1. Ca₂Cd₂AlAs in P-6, no. 174, (0001) biaxial strain, ε = -1%: PBEsol calculated bandgap 0.00 eV
2. Na2NiO2 in Immm: PBEsol calculated bandgap 0.58 eV
3. Ba₂ZrSnO₆ in P4/mmm, no. 123: PBE calculated bandgap 2.36 eV [expt.: BaZr0.5Sn0.5O3 (alloy, Pm-3m): band gap 4.2 eV (UV-vis diffuse reflectance at room temperature)]
4. cubic Ba₂BiTaO₆ in Fm-3m, no. 225, (001) biaxial strain, ε = -0.8%: HSE06 calculated bandgap 3.73 eV [expt.: Ba2BiTaO6 (R-3): band gap 3.2 eV (film, 40 nm, optical absorption)]
5. matlockite (PbFCl) in P4/nmm, -1.5% biaxial strain in the (001) plane: RPBE calculated bandgap 3.61 eV [expt.: unstrained PbFCl (P4/nmm): band gap 5.2 eV (single crystal, reflection spectroscopy)]
6. Sb₂Se₂Te, 2D slab: HSE06@PBE calculated bandgap 1.04 eV
7. YAu4Al8 in I4/mmm: LDA calculated bandgap 0.00 eV
8. TlCu2TaS4 in Ama2: HSEsol calculated bandgap 2.57 eV
9. NaLiSe₂ in P6₃/mmc, no. 194: PBEsol calculated bandgap 0.32 eV
10. Zn₂SSe in P-4m2, no. 115, (110) biaxial strain, ε = +0.75%: HSE06@PBE calculated bandgap 2.44 eV
11. Ca5OSe4 in I4/mmm: mBJ calculated bandgap 2.63 eV
12. K₃LiO₂ in Pn-3m, no. 224, at 8 GPa: HSE06 calculated bandgap 3.46 eV
13. ZrSi2N4 in Cc: PBE calculated bandgap 1.78 eV
14. K₂CuLaCl₆ in Fm-3m, no. 225, at 8 GPa: TASK calculated bandgap 3.31 eV
15. pyrochlore Lu2Zr2O7 in Fd-3m: PBE0 calculated bandgap 4.55 eV
16. spinel MgTi₂O₄: HSE06 calculated bandgap 0.00 eV
17. rocksalt lithium chloride in Fm-3m, no. 225: SCAN calculated bandgap 7.28 eV [expt.: band gap 9.4 eV]
18. Ni6GeSi in P4/mmm, -1% biaxial strain in the (001) plane: LDA calculated bandgap 0.00 eV
19. GeSiO₄ in F-43m, no. 216: HSE06 calculated bandgap 6.20 eV
20. zincblende SiGe, (001) biaxial strain, ε = +0.75%: PBE calculated bandgap 0.49 eV [expt.: Si0.5Ge0.5 (alloy, amorphous): optical gap 1.43 eV (film, hydrogenated a-Si,Ge:H, about 50 at.% Ge, magnetron sputtered, Tauc plot)]
21. delta-NbNi₃, (001) biaxial strain, ε = +1.5%: PBEsol calculated bandgap 0.00 eV
22. Al₃B₅N₈ in Pmm2, no. 25: rev-vdW-DF2 calculated bandgap 2.64 eV
23. SnSiO₄ in P321, no. 150, at the lattice parameters of GeSiO₄: PBE calculated bandgap 2.49 eV
24. Cs₅Ag₃ in P3m1, no. 156: r²SCAN+D4 calculated bandgap 0.00 eV